Calculated properties

Compound	Symmetry	Case	Method	Remark	Result	experiment
Pd4Pt	Fmmm	-	PBEsol	-	density of states within about 0.4 eV of the Fermi level 1.684 states/eV per atom; highest zone-centre vibration of the computed cell 225.0 cm⁻¹	-
MgCd3STe3	P3m1	-	PBE0+SOC	-	calculated smallest direct gap 1.976 eV	-
LaBiO2Br2	P4mm	-	PBEsol	-	long-wavelength refractive index (mean over directions) 2.462; birefringence (extraordinary less ordinary index) -0.192	-
Zn2Cd2SeTe3	Amm2	-	r²SCAN	without LO-TO splitting	highest zone-center phonon 181 cm⁻¹	-
Sn4SiGe5	Imm2, no. 44	-3% biaxial (010) strain at constant perpendicular cell length	MACE-MPA-0 (machine-learned potential)	without LO-TO splitting	highest zone-center phonon 308 cm⁻¹	-
Ba2AuO2Br	R-3m, no. 166	-	r²SCAN	-	lowest optical phonon at the zone centre (negative if imaginary) 42.66 cm⁻¹; mean lattice thermal conductivity at 300 K 2.946 W/(m K); lattice thermal conductivity across the c axis at 300 K 3.166 W/(m K); lattice thermal conductivity along the c axis at 300 K 2.505 W/(m K); mean lattice thermal conductivity at 300 K with a single isotope of each element 2.958 W/(m K)	-
Na2ZnGeSeS3	Cm, no. 8	-	B1WC	-	calculated band gap 2.19 eV	-
PdAgZn intermetallic	I4mm, no. 107	-	LDA	-	density of states within about 0.2 eV of the Fermi level 0.257 states/eV per atom; mean Fermi velocity 9.676 10⁵ m/s	-
lanthanum tribromide (LaBr3)	Cmcm, no. 63	-	vdW-DF3-opt2	-	highest zone-centre vibration of the computed cell 161.7 cm⁻¹	-
LaZnPO	R-3m, no. 166	-1.5% axial strain in the [11-20] direction	HSE06	-	lowest optical phonon at the zone centre (negative if imaginary) 78.18 cm⁻¹	-
L10 CoPt	P4/mmm, no. 123	-1.2% axial strain in the [110] direction	MACE-MPA-0 (machine-learned potential)	-	lowest optical phonon at the zone centre (negative if imaginary) 142.0 cm⁻¹	-
Ca2STe	R3m, no. 160	-	HSE12s	-	calculated band gap 2.11 eV	-
WRu2Pt intermetallic	P4/mmm, no. 123	-	BEEF-vdW	without LO-TO splitting	highest zone-center phonon 204 cm⁻¹	-
CuAsS	P-3m1, no. 164	-	HISS	-	volume 19.3 Å³ per atom	CuAsS (Pnma): volume 19.35 Å³/atom (298 K, diffraction)
ScIn2AlN4	R3m	-	PBEsol	-	bulk modulus 204 GPa	-
mercury zinc telluride HgZnTe2	P-4m2, no. 115	+1.5% biaxial strain parallel to (001)	PET-OMat-S (machine-learned potential)	-	energy relative to the unstrained cell 1.972 meV/atom; mean in-plane stress, positive in tension 0.632 GPa	-